Simulation summary

r²SCAN gives rhombohedral TaLaBa₂O₆ (space group R3̄) (remark: without LO-TO splitting) a highest Γ-point phonon frequency of 785 cm^-1. HSE06 predicts that cubic GaAgRhIr (space group F4̄3m) (constrained to the IrRhZnGa lattice) (remark: without LO-TO splitting) has a highest Γ-point phonon frequency of 259 cm^-1. PET-OMAD-S (machine-learned potential) gives TiCuAl4 (space group P3m1) (remark: without LO-TO splitting) a highest Γ-point phonon frequency of 316 cm^-1. HSE06 gives wolframite-type nickel molybdate (under uniaxial strain of -1.2% in the [100] direction) (remark: not the ground state; without LO-TO splitting) a highest Γ-point phonon frequency of 903 cm^-1. As measured, unstrained NiMoO4 (P2/c) has a highest zone-centre phonon of 852 cm⁻¹ (polycrystal, 295 K, Raman spectroscopy). HSE06+D3 predicts that trigonal Ga₃Zn₃Te₂SeI₃ (space group P31m) (remark: without LO-TO splitting) has a highest Γ-point phonon frequency of 285 cm^-1. PBEsol+D3 predicts that tetragonal HgCa₂P₂ (space group I4/mmm) (remark: without LO-TO splitting) has a highest Γ-point phonon frequency of 354 cm^-1. r²SCAN gives hexagonal Ir₃Nb (space group P6₃/mmc) (remark: without LO-TO splitting) a highest Γ-point phonon frequency of 216 cm^-1. HSE06 predicts that cubic Rb₂CsP (space group Fm3̄m) (remark: without LO-TO splitting) has a highest Γ-point phonon frequency of 103 cm^-1. MACE-MPA-0 (machine-learned potential) gives TaSi3C4 (space group P3m1) (remark: without LO-TO splitting) a highest Γ-point phonon frequency of 798 cm^-1. PBEsol predicts that CaLaAsTe (space group R3m) (remark: without LO-TO splitting) has a highest Γ-point phonon frequency of 203 cm^-1. r²SCAN gives tetragonal iridium oxide (IrO₂) (space group P4₂/mnm) (remark: without LO-TO splitting) a highest Γ-point phonon frequency of 755 cm^-1. In experiments on IrO2 (P42/mnm), the highest zone-centre phonon is 752 cm⁻¹ (rutile, A1g, highest of Raman-active modes only, Raman scattering). PBEsol predicts that rhombohedral Be₂KBO₃F₂ (space group R32) ((101̄0) in-plane biaxial strain of -0.75%) (remark: without LO-TO splitting) has a highest Γ-point phonon frequency of 1311 cm^-1.